Calculated properties

Calculations on Ta2WMoP4 in #25 with PET-OMAD-S (machine-learned potential) yield a volume of 15 Å³/atom. With PET-MAD-S 1.6 (machine-learned potential), we obtain for ordered Sn0.25Si0.25Ge0.5 in #25 (under 3 GPa pressure) (remark: without LO-TO splitting) a top optical phonon of 382 cm-1. Calculations on WNb3 in #123 (+1.6% equibiaxial strain in (100), other strain components zero) with GGA-PBE yield a density of states within about 0.2 eV of the Fermi level of 1.130 states/eV per atom. With WC, we obtain for ordered Sn0.25Si0.75O2 in #12 (under 6 GPa pressure) a volume of 9 Å³/atom. Calculations on Ag5CuSn2 in #6 (+2.4% (001) biaxial strain) with GGA-PBEsol yield a volume of 18 Å³/atom. Calculations on SnGeBi4Te8 in #12 (-2.25% (001) biaxial strain) with MACE-MPA-0 (machine-learned potential) yield a volume of 32 Å³/atom. Calculations on CuBiNCl in #160 with LDA (VWN) yield a calculated smallest direct gap of 0.672 eV. Calculations on CsRbSn2Br6 in #123 with PET-OMat-S (machine-learned potential) yield an elastic constant C44 of 4.06 GPa. Calculations on AuAgCd2 in #225 with LDA yield a lowest optical phonon at the zone centre (negative if imaginary) of 108.6 cm⁻¹. In the lab, B6P (R-3m) shows a = 5.992, c = 11.861 Å (rhombohedral, ceramic, hexagonal setting, powder X-ray diffraction) and a density of 2.6 g/cm³ (crystal or theoretical maximum density). With GGA-PBE, we obtain for boron subphosphide in #166 a lattice constant a of 5.991 Å, a lattice constant c of 11.85 Å, a density of 2.593 g/cm³, a mean distance to the nearest neighbour of 1.768 Å, a shortest distance from B to its first shell of neighbours of 1.739 Å and a longest distance from B to its first shell of neighbours of 1.917 Å. Experimentally, ZnS (P63mc) has a volume of 19.81 Å³/atom (4-layer polytype, diffraction). Calculations on 4H-zinc sulfide with r²SCAN yield a volume of 20 Å³/atom. With GGA-PBEsol, we obtain for PbMgSeTe in #156 a volume of 34 Å³/atom. Calculations on Mg2ZnO3 in #164 (+2% (0001) biaxial strain) with PET-OMAD-S (machine-learned potential) yield an energy relative to the unstrained cell of 6.062 meV/atom and a mean in-plane stress, positive in tension of 4.155 GPa. With GGA-PBE, we obtain for TiSiC2 in #156 a shear modulus (Hill average) of 76.04 GPa, a Young's modulus (Hill average) of 200.0 GPa, an elastic constant C11 of 331.9 GPa, an elastic constant C12 of 106.1 GPa and an elastic constant C13 of 97.63 GPa. Experiment gives Ca2VN3 (C2/c) a = 5.595, b = 10.41, c = 11.622 Å (powder, 293 K, diffraction, on the paper's own axes). Calculations on Ca2VN3 in #15 (+1.5% (001) biaxial strain) with GGA-PBEsol yield a lattice constant a of 5.625 Å, a lattice constant b of 10.48 Å, a lattice constant c of 11.40 Å, a density of 3.426 g/cm³, a mean distance to the nearest neighbour of 1.992 Å and a shortest distance from V to its first shell of neighbours of 1.741 Å. With PET-OMAD-S+D3(BJ) (machine-learned potential), we obtain for Cd3Se2Te in Cmc21 a lowest optical phonon at the zone centre (negative if imaginary) of 25.83 cm⁻¹.